C6H8N2O2S2 (P21/c): theory against experiment

Volume
- calculated, r²SCAN+rVV10: 9.89 Å³/atom
- lab: 10.59 Å³/atom (298 K, diffraction)